Computed values

Q: What does DFT-HSE06 give for KCrF₃ (space group Pnma, orthorhombic)?
A: The total magnetic moment per atom is 0.00 μB/atom.

Task: estimate the r2SCAN+U result for SrVF₅ (space group P2₁/c, monoclinic).
Answer: cell volume per atom 13.4 Å^3/atom
As measured, it has a volume of 13.46 Å³/atom (diffraction).

Task: estimate the phonons alone in PBEsol, with the spins held in order, at 300 K result for FeCoNi₂ (space group Pmmn, orthorhombic).
Answer: phonon-limited electron MFP at room temperature 57.4 nm and phonon contribution to the electrical resistivity at room temperature 2.58 μΩ-cm

Q: What does PBEsol, with HSE06's band energies give for HgBeSe₂ (space group I4̄2d, tetragonal) (carriers: electrons)?
A: The relative contribution of acoustic phonons to the resistivity for conduction electrons, to the nearest 5 per cent is 0.00 % and the HSE06 electron DOS effective mass is 0.16 mₑ.

Task: estimate the DFT-r2SCAN result for Ba₃SrGa₃Al₃O₁₂Te (space group R3, rhombohedral).
Answer: ΔE_f -2.81 eV per atom

Q: What does r2SCANh give for ordered Sn₀.₇₅Ge₀.₂₅S (space group R3, rhombohedral)?
A: The static ε_r is 22.1.

Task: estimate the DFT-r2SCAN result for Ac₂Pt₂O₇ (space group Fd3̄m, cubic).
Answer: total magnetic moment per atom 0.00 μB/atom

Q: What does DFT-r2SCAN give for ReOsB4 (space group Amm2)?
A: The total magnetic moment per atom is 0.00 μB/atom.